C9H6FeO8 (P-1): calculated and measured properties

Volume: calculated: r2SCAN+rVV10 11.24 Å³/atom; HSE06+D3(BJ) 11.87 Å³/atom; rVV10 11.46 Å³/atom; PET-MAD-S 1.6+D3(BJ) (machine-learned potential) 11.46 Å³/atom; r2SCAN+D3(BJ) 11.46 Å³/atom | expt.: 11.81 Å³/atom (100 K, diffraction)